Computed values

Experimentally, Sb2S3 (Pnma) has a band gap of 1.7 eV (orthorhombic, 300 K). stibnite (Sb₂S₃) [No. 62] was studied in GW (G0W0@r²SCAN), where its computed energy gap equals 1.71 eV. Within GGA-PBEsol, ordered Cd₀.₄Zn₀.₆S₀.₄Se₀.₆ [No. 160] ((112̄0)-plane biaxial strain: +1%) is found to have an energy difference ΔE with respect to the unstrained lattice of 1.565 meV per atom and an avg. in-plane stress (+ = tension) of 1.077 GPa. Within PET-OMat-S (machine-learned potential), L21 MnCo₂Sn ((001)-plane biaxial strain: +3%, cell clamped out of plane) is found to have an energy difference ΔE with respect to the unstrained lattice of 25.15 meV per atom and an avg. in-plane stress (+ = tension) of 9.262 GPa. Within HSE03, RbSbTe2 [R3m] is found to have a computed energy gap of 0.92 eV. VFe₄AlSi₂ [No. 166] ((101̄0)-plane biaxial strain: -1.5%) was studied in SevenNet-l3i5 (machine-learned potential) (remark: without LO-TO splitting), where its highest-frequency Γ mode without LO–TO splitting equals 373 cm^-1. Experiment gives Bi2S3 (Pnma) a volume of 25.36 Å³/atom (diffraction). Within LDA, bismuthinite (Bi₂S₃) is found to have an average volume per atom of 24.0 Å^3/atom. In the lab, RuB (P-6m2) shows a bulk modulus of 261 GPa (powder). Within r²SCAN, RuB [No. 194] is found to have a bulk modulus B of 320 GPa. Within vdW-DF-cx, ordered Ti₀.₂₅Zr₀.₇₅S₀.₂₅Se₁.₇₅ [No. 156] is found to have a computed energy gap of 0.00 eV. Within PET-OMAD-S (machine-learned potential), Si₂SO₃ [No. 5] is found to have a transverse sound velocity vt of the polycrystalline aggregate of 3.517 km/s and a Debye temperature (elastic) of 448.8 K. Within SevenNet-0 (machine-learned potential), Co2Ni3Ag [P4/mmm] (+1.5% biaxial strain in the (001) plane) (remark: without LO-TO splitting) is found to have a highest-frequency Γ mode without LO–TO splitting of 265 cm^-1. Within HSE06, TaRu3 [P63/mmc] is found to have a near-Fermi-level density of states (DOS, window half-width ≈ 0.2 eV) of 0.760 states/eV per atom. Within GGA-PBEsol, VTiSi [No. 129] is found to have a frequency of the lowest Γ-point optical mode (negative values denote imaginary frequencies) of 133.8 cm^-1, a basal-plane resistivity due to electron-phonon scattering at room temperature of 24.36 μΩ-cm, a phonon-limited electrical resistivity ρc at room temperature of 50.13 μΩ-cm, an EPC constant λ of 0.414 and a mean free path le of conduction electrons at room temperature of 4.194 nm. Within SevenNet-l3i5 (machine-learned potential), CuSiAsSe [No. 160] is found to have a frequency of the lowest Γ-point optical mode (negative values denote imaginary frequencies) of 58.65 cm^-1. Within GGA-PBEsol, HfAsP [No. 129] is found to have a cell length a of 3.584 angstrom, a cell parameter along the c axis of 7.917 angstrom, a crystal density of 9.289 g/cm³ and a mean nearest-neighbor separation of 2.656 angstrom. Within PBEsol+DMFT, Y₂RhCdAl₄ [No. 38] is found to have a largest local d moment surviving at long times in the paramagnet of 0.036 μB, a largest instantaneous d-electron local moment of 1.152 μB and a mass enhancement m*/m of 1.010. Within BEEF-vdW, Mo₂PtRh [No. 123] is found to have an average volume per atom of 15.2 Å^3/atom.